When bulk CsCl (Pm-3m) is measured, the band gap is 8.1 eV. With PBE, we obtain for a (110)-oriented surface of rocksalt CsCl (7.5 Å film) a theoretical electronic band gap of 3.86 eV. Calculations on Sn<sub>2</sub>GeSiO<sub>8</sub> (Pm, monoclinic) with PBEsol yield a unit cell dimension a of 4.502 Å, a lattice parameter b of 3.015 Å, a c lattice constant of 9.170 Å, a ρ of 6.218 g/cc, a mean NN distance of 1.901 Å and a conventional unit cell angle β of 90.46 deg. Calculations on Pb<sub>6</sub>SeS<sub>5</sub> (C2/m, monoclinic) with PBE yield a lowest zone-centre optic mode frequency (negative when imaginary) of 26.85 cm-1. Calculations on a free-standing 2D crystal of BiSb<sub>3</sub>Te<sub>5</sub>Se with PBEsol (remark: doubtful) yield an E<sub>vac</sub> − E<sub>VBM</sub> of 5.03 eV. In the lab, bulk LiTaO3 (R3c) shows a smallest direct gap of 4.9 eV (298 K). Calculations on a (0001)-oriented surface of ilmenite-type LiTaO<sub>3</sub> (9.7 Å film) with PBEsol yield a theoretical minimum direct band gap of 4.456 eV. With LDA, we obtain for the (10-10) surface of Ta2N (P-3m1) (10.8 Å film) (remark: doubtful: it includes the strain energy of another functional's geometry) a surface energy per unit area of 3.62 J m⁻². Calculations on a free-standing 2D crystal of SnBeS<sub>2</sub> (Cm, monoclinic) (2 layers) with r²SCAN+D3(BJ) (remark: doubtful) yield an E<sub>vac</sub> − E<sub>VBM</sub> of 6.18 eV. In the lab, bulk NaCl (Fm-3m) shows an optical gap of 7.9 eV (lowest absorption peak). Calculations on a (001)-oriented surface of NaCl (8.4 Å film) with PBE0@PBE yield a theoretical electronic band gap of 7.12 eV. Calculations on a sheet of NbWS4 (Cm) (1 layer) with PBE+D3(BJ) yield a cleaving energy of 0.59 J m⁻². With WC, we obtain for a free-standing 2D crystal of HfZrP<sub>2</sub>Cl<sub>2</sub> an E<sub>vac</sub> − E<sub>VBM</sub> of 5.88 eV. With PBE, we obtain for a (10-10)-oriented surface of CoPd (R-3m, rhombohedral) (6.1 Å film) a work function of 4.82 eV. Calculations on a (11-20) thin film of ThPb (about 9 Å thick) with PBEsol yield a mean density of states in a window of roughly ±0.2 eV centred on E<sub>F</sub> of 0.879 states/eV per atom.